compound & symmetry & case & theory & result & measured \\
\hline
CaIn2 & P63/mmc & (20-23) surface & r²SCAN & surface energy 0.84 J/m2 & - \\
thortveitite-type scandium pyrogermanate & - & - & r2SCAN0 & calculated minimum direct band gap 7.69 eV; calculated SOC-corrected band gap 7.67 eV; calculated density 4.27 g cm⁻³; energy relative to competing phases -3 meV per atom & - \\
Ca$_5$NbN$_5$ & Pbcm, no. 57 & - & HSE06 & calculated band gap 2.52 eV & - \\
Sr$_2$Rh$_{12}$Si$_7$ & P$\bar{6}$, no. 174 & - & r2SCAN, from the optical spectrum & Drude plasma frequency 2.05 eV & - \\
chalcopyrite AgGaSe2 & I-42d & - & Boltzmann equation in the hybrid HSE06 & relative coherence contribution to the lattice thermal conductivity at 300 K (BTE, HSE06) 9.00 %; max-to-min anisotropy ratio of the phonon thermal conductivity at 300 K from HSE06 BTE calculations 1.06; lattice thermal conductivity along the least conductive direction at 300 K (BTE, HSE06) 1.17 W/(m·K); average phonon linewidth as a percentage of frequency at 300 K from a BTE calculation at the HSE06 level 4.00 %; average κ$_L$ at 300 K (HSE06, BTE) 1.22 W/(m·K); average lattice thermal conductivity at 300 K for a grain size of 20 nm (HSE06) 0.580 W/(m·K) & thermal conductivity 1 W/(m K) (295 K) \\
Co$_3$Ni & Pm$\bar{3}$m, no. 221 & - & r²SCAN & maximum on-site magnetic moment 1.99 Bohr magnetons; volume magnetization μ$_{0M}$ 1.71 T; abs((N_↑ − N_↓)/(N_↑ + N_↓)) at E$_F$ 67 %; E(lowest non-FM order) − E(FM) 172 meV per magnetic atom & - \\
AuAsO$_4$ & C2/c, no. 15 & - & r2SCAN+U & four-phonon contribution to the total scattering rate of heat-carrying phonons at 300 K (BTE, r2SCAN+U) 26.0 % & - \\
sillenite-type Bi$_{12}$GeO$_{20}$ & - & - & r²SCAN & piezoelectric coefficient e$_{33}$ along the direction of its maximum 1.25 C/m2; maximum longitudinal piezoelectric coefficient d$_{33}$ 24.7 pC/N; piezoelectric voltage coefficient g$_{33}$ along the direction of its maximum 65.4 mV m/N; maximum shear-mode piezoelectric charge coefficient 42.8 pC/N; hydrostatic piezoelectric coefficient d$_h$ 0.0 pC/N; max. k_t² 4.7 % & - \\
InGeS$_3$(0001) surface & R$\bar{3}$, no. 148 & - & r²SCAN & surface energy 0.04 J/m2 & - \\
ScNi$_4$Zn & F$\bar{4}$3m, no. 216 & - & r²SCAN & calculated density 7.67 g cm⁻³; energy relative to competing phases -32 meV per atom; E$_{coh}$ per atom 4.38 eV/atom; DOS(E$_F$) 0.59 per eV per atom & - \\
olivine-type Ca$_2$GeS$_4$ & - & - & r2SCAN+rVV10 & bulk elastic modulus 46 GPa & - \\
double perovskite Sr2AlTaO6 & Fm-3m & - & HSE06 & heat of formation -3.17 eV/atom & - \\
SbSe2 & C2/m & - & r²SCAN & heat of formation -0.24 eV/atom & - \\
Ti5Mo3 & R-3m & - & r²SCAN & principal plasma energy ratio ħω_p,mid/ħω_p,max 0.65; α$_{sol}$ (flat surface) 38 %; visible light transmittance of a film 200 nm thick 0.00 %; LSPR quality factor −ε′/ε″ (λ = 555 nm) 0.00; reflectivity at 555 nm 54 %; ΔR between polarizations at 555 nm 2 points & - \\
VCr & Pm-3m & gap: HSE06, wavelength: 248, period: 100, width: 30, height: 150 & Meep, on r2SCAN & wire-grid polarizer extinction ratio at 248 nm 29.3 dB; wire-grid polarizer transmittance at 248 nm 68 % & - \\
ScMn$_4$Al$_8$ & I4/mmm, no. 139 & - & r²SCAN & heat of formation -0.34 eV/atom & - \\